Calculated properties

Mo<sub>3</sub>NbC<sub>3</sub>Si (#71)
functional: PET-OMAD-S (machine-learned potential)
remark: without LO-TO splitting
maximum zone-center phonon frequency (no LO-TO splitting): 675 cm^-1

L12 Ni<sub>3</sub>Fe
functional: EAM (force field)
remark: without LO-TO splitting
maximum zone-center phonon frequency (no LO-TO splitting): 436 cm^-1

Mg<sub>3</sub>ZnO<sub>4</sub> (#123), under 10 GPa pressure
functional: MACE-MPA-0+D3(BJ) (machine-learned potential)
remark: without LO-TO splitting
maximum zone-center phonon frequency (no LO-TO splitting): 607 cm^-1

wurtzite SiC, biaxial ε<sub>∥</sub> = +2%, (11-20) plane
functional: MEAM (force field)
remark: without LO-TO splitting
maximum zone-center phonon frequency (no LO-TO splitting): 1186 cm^-1
experimental value: unstrained SiC (3-layer polytype, F-43m): highest zone-centre phonon 795 cm⁻¹ (Raman)

GaInAsSb (#160)
functional: PET-OMat-S (machine-learned potential)
remark: without LO-TO splitting
maximum zone-center phonon frequency (no LO-TO splitting): 229 cm^-1

InN
functional: GGA-PBE
remark: without LO-TO splitting
maximum zone-center phonon frequency (no LO-TO splitting): 543 cm^-1
experimental value: InN (F-43m): highest zone-centre phonon 457 cm⁻¹ (film, Raman scattering)

Ni<sub>5</sub>Hg<sub>4</sub>Ga (#83)
functional: PET-OMat-S (machine-learned potential)
remark: without LO-TO splitting
maximum zone-center phonon frequency (no LO-TO splitting): 224 cm^-1

trigonal Te, biaxial ε<sub>∥</sub> = -1%, (0001) plane
functional: r²SCAN
remark: without LO-TO splitting
maximum zone-center phonon frequency (no LO-TO splitting): 142 cm^-1
experimental value: unstrained Te (P3221): highest zone-centre phonon 141 cm⁻¹ (Raman at room temperature)